Q: What does DFT (r2SCAN) give for CsCl-type PdMg in Pm-3m?
A: The theoretical electronic band gap is 0.00 eV.

Q: What does vdW-DF2 give for the (0001) surface of Fe7Co2 in P-3m1 (7.3 Å film)?
A: The magnetic moment is 2.46 Bohr magnetons per atom.

Q: What does DFT (r2SCAN) give for the ScGa₂AlO₆(0 0 1) surface in C2/c (5.2 Å thick)?
A: The electron affinity (EA) is 3.99 eV.

Task: estimate the r²SCAN+rVV10 result for Zn on the Ag site (Zn_Ag) in a sheet of Ag₂HfCl₆ (1 of 8 replaced).
Answer: ionization energy 4.33 eV

Task: estimate the DFT (r2SCAN) result for Cr substituting for Co in fluorite-type CoSi2 in Fm-3m (1 in 8).
Answer: N(E) within ~0.4 eV of E_F 0.346 states/eV per atom

Task: estimate the DFT (r2SCAN) result for the AgSbTe₂(1 1 0) surface in Fd-3m (6.0 Å thick).
Answer: mean nearest-neighbour distance 2.811 Å, slab thickness between the outermost nuclei 4.039 Å and minimum interatomic distance 2.784 Å

Q: What does hybrid DFT (HSE06) give for a two-dimensional (2D) nanosheet of MoNCl₃ in P-1 (1 layer thick)?
A: The electron affinity (EA) is 5.79 eV.

Q: What does DFT-PBEsol give for the HfNb₂Sn(0 1 0) surface in P2₁/m (7.2 Å thick)?
A: The γ_surf is 2.17 J m-2.

Q: What does TASK give for a two-dimensional (2D) nanosheet of AsO₂ in Pnma (2-layer-thick film)?
A: The electron affinity (EA) is 4.29 eV.

Q: What does DFT (LDA) give for Rh substituting for Mg in orthorhombic MgSiN2 in Pna21 (1 in 8) (remark: doubtful)?
A: The theoretical width of the largest electronic gap close to E_F is 1.264 eV.
Experimentally, undoped MgSiN2 (wurtzite-type superstructure, orthorhombic, Pna21) has a band gap of 5.6 eV (powder, X-ray absorption and emission spectroscopy).

Q: What does r²SCAN+SOC give for the Zr₂InN(11-20) surface in R-3m (9.8 Å thick)?
A: The N(E) within ~0.2 eV of E_F is 0.425 states/eV per atom.

Q: What does DFT (r2SCAN) give for a neutral Ge interstitial in Au4GeBi2 in P21/m (28-atom cell, from the pure elements) (remark: doubtful: it includes the strain energy of another functional's geometry)?
A: The defect formation energy is 1.06 eV.

Q: What does DFT-PBEsol give for a (001) thin film of Au₂Ag₈Zn (with a thickness of about 12 Å, orientation given in the ordered crystal's own axes)?
A: The workfunction is 4.45 eV.

Task: estimate the SevenNet-0 (machine-learned potential) result for CrCo4 in I4/m.
Answer: frequency of the lowest Γ-point optical mode (negative values denote imaginary frequencies) 123.6 1/cm

Q: What does hybrid DFT (HSE06) give for a neutral Rh-site vacancy (V_Rh) in La₂RhPtP₂ in P3m1 (pure-element reservoirs, 54-atom supercell) (remark: doubtful: it includes the strain energy of another functional's geometry)?
A: The defect formation energy is 1.30 eV.

Task: estimate the DFT-PBEsol result for the LiScIrSb(1 1 0) surface in F-43m (11.3 Å thick).
Answer: γ_surf 1.28 J m-2

Q: What does DFT-PBEsol give for the HfMoAs(10-10) surface in P-62m (6.1 Å thick)?
A: The γ_surf is 2.23 J m-2.

Task: estimate the DFT (LDA) result for Y substituting for Ca in CaCo4P2 in P42/mnm (1 in 4) (remark: doubtful: it includes the strain energy of another functional's geometry).
Answer: energy of substitution -1.01 eV

Task: estimate the DFT (r2SCAN) result for W₂Mo₅C₇ in P-6m2.
Answer: heat of formation -0.22 eV per atom

Q: What does DFT-PBEsol give for the Mg₂Cd₃S₄Te(11-20) surface in R3m (8.3 Å thick)?
A: The electron affinity (EA) is 4.09 eV.

Q: What does optB88-vdW give for Hf substituting for Zr in ScZrBi in I4/mmm (1 in 10) (remark: doubtful: it includes the strain energy of another functional's geometry)?
A: The energy of substitution is 0.35 eV.

Task: estimate the DFT (r2SCAN) result for the TaPd₈(1 0 0) surface in I4/mmm (8.2 Å thick).
Answer: N(E) within ~0.2 eV of E_F 0.931 states/eV per atom

Task: estimate the DFT (LDA) result for Ca3VN3 in Cmcm (remark: doubtful: it includes the strain energy of another functional's geometry).
Answer: heat of formation -1.58 eV per atom

Task: estimate the DFT (r2SCAN) result for Sc₄Zn₃Al in R-3m.
Answer: theoretical electronic band gap 0.00 eV

Task: estimate the hybrid DFT (HSE06) result for the In₂AsSb(1 0 0) surface in P4/nmm (11.3 Å thick).
Answer: workfunction 4.25 eV

Task: estimate the SCAN+rVV10 result for the Rh₃Al₄(0001) surface in R-3m (13.4 Å thick).
Answer: workfunction 4.61 eV

Q: What does r²SCAN+D3(BJ) give for As on the Mo site (As_Mo) in ZrMo₂O₈ in P-3m1 (25% As doping)?
A: The lattice parameter along the a axis is 5.844 Å, the unit cell dimension c is 5.695 Å, the mean distance between the dopant and its 4 nearest neighbours is 1.681 Å and the ΔV/V (per-atom volumes) is -3.417 %.

Task: estimate the DFT-PBEsol result for LiPrO₂ in P2₁/c.
Answer: theoretical electronic band gap 0.00 eV

Task: estimate the r²SCAN+D3(BJ) result for Ti₅Al in Cmmm.
Answer: mean atomic volume 16.5 Å³/atom

Task: estimate the HSE12s result for a (001) thin film of Ti₂Co (slab thickness ca. 10 Å, Miller indices {100} in the underlying cubic lattice, V substitution at the outermost Ti positions).
Answer: theoretical electronic band gap 0.00 eV

Q: What does BEEF-vdW give for a neutral Ti-site vacancy (V_Ti) (site 1 of 2) in Ti₆C₅F in C2/m (pure-element reservoirs, 36-atom supercell) (remark: doubtful: it includes the strain energy of another functional's geometry)?
A: The defect formation energy is 5.91 eV.

Task: estimate the DFT-PBEsol result for HfVZrCrN4 in Pmm2.
Answer: N(E) within ~0.4 eV of E_F 0.474 states/eV per atom, spin polarization near E_F 20.93 %, arithmetic mean of the Voigt and Reuss shear moduli 155.0 GPa, Young's modulus (Voigt–Reuss–Hill average) 388.1 GPa, highest zone-center phonon frequency of the computed cell 594.3 1/cm and max. atomic spin moment m_s 2.163 μ_B